According to rVV10, B2 AuMg in Pm-3m has an atomic volume of 18.3 Å³ per atom. Experiment gives it a volume of 17.31 Å³/atom (diffraction).
According to PBE+D3, Ga2S2Te in I4/mmm (remark: doubtful: it includes the strain energy of another functional's geometry) has an E_f of -0.11 eV/atom.
According to MACE-MPA-0+D3(BJ) (machine-learned potential), HfZrS₂Se₂ in #164 (uniaxial ε_[11̄00] = +3%, ε⊥ = 0) has a lowest Γ-point phonon frequency excluding acoustic modes (imaginary reported as negative) of 21.29 cm-1.
According to GGA-PBEsol, WRu₂Co in #123 (at the lattice parameters of TaRu₂Co) has a total magnetic moment per atom of 0.00 μB per atom.
According to GGA-PBEsol, Pb₂SnTiO₆ in #225 has an E_f of -1.89 eV/atom.
According to DFT-LDA, an ultrathin sheet of HfZrS₄ (both in-plane lattice constants changed by +2%) has an electron affinity of 5.42 eV.
According to GFN1-xTB (tight binding), GeSi₃ in #160 (+4.5% (0001) biaxial strain, out-of-plane dimension fixed) has a lowest Γ-point phonon frequency excluding acoustic modes (imaginary reported as negative) of 83.33 cm-1.
According to GGA-PBEsol, CdZnS₂ in #156 has an E_f of -0.69 eV/atom.
At the GGA-PBE level, BaNi₂As₂ in #12 shows an atomic volume of 20.5 Å³ per atom.
According to PBE+U, Cu₂CrOF₄ in #63 has a maximum local spin moment of 3.000 Bohr magnetons.
According to CHGNet 0.3.0 (machine-learned potential), NaMnSb in #129 (-1% [110] uniaxial strain) has a strain energy of 0.278 meV/atom and a tension-positive uniaxial stress of -0.368 GPa.
According to MACE-MPA-0 (machine-learned potential), Co₂AlSb in #31 (remark: without LO-TO splitting) has a highest-frequency Γ mode without LO–TO splitting of 291 cm-1.
At the GGA-PBE level, MnCoNi₂ in #216 shows an E_f of 0.06 eV/atom.
According to r²SCAN, Li₂MnCrF₇ in #74 has a calculated band gap on the k-point mesh, which may exceed the true gap (0 if below 0.1 eV) of 1.43 eV.
According to GGA-PBEsol, Au₂CuIn in #156 has a mean density of states in a window of roughly ±0.2 eV centred on EF of 0.273 states/eV per atom, a Fermi velocity averaged over the Fermi surface of 8.720 10⁵ m/s, a Drude plasma energy ħω_p averaged over directions of 6.526 eV, an ωp (basal plane) of 6.459 eV, a c-axis Drude plasma frequency of 6.657 eV and a bulk resistivity × MFP, directional mean of 12.52 10⁻¹⁶ Ω m².
At the GGA-PBE level, Fe₃Co₄Ni₂Ge₃ in #164 shows an E_f of -0.14 eV/atom.